Computed values

luzonite (Cu₃AsS₄), (111) surface by DFT (r2SCAN) -> surface energy 0.4 J/m²
mercury bismuth antimonide Hg₃Bi₄Sb₂ (space group C2/m, No. 12) by r2SCAN+rVV10 -> volume 31 Å³ per atom
SrMg3GeN4 (space group Cm) by DFT (r2SCAN) -> density 4.07 g/cm³, energy above competing phases 66 meV/atom, cohesive energy 4.16 eV/atom
Cu11O2(AsO4)6 (space group P-1) by r2SCAN+U (remark: the magnetic order is undecided) -> net magnetic moment 0.1 μB per atom
LiTl2InF6 (space group Fm-3m), (111) surface by DFT (r2SCAN) -> ionization potential 6.6 eV
(HI)(I₂) (space group P2₁/c, No. 14), (102̄) surface by r2SCAN+rVV10 -> surface energy 0.1 J/m²
Bi₂Ge₂Se₅ (space group P3̄m1, No. 164) by HSE06+D3 -> volume 25 Å³ per atom
Y₂CrSbO₇ (space group Imma, No. 74) by hybrid DFT (HSE06) (remark: the magnetic order is undecided) -> net magnetic moment 0.3 μB per atom [experiment: Y2CrSbO7 (pyrochlore, Cr/Sb disordered, Fd-3m): saturation moment per atom 0.2355 μB (powder, in a saturating field, SQUID magnetometry)]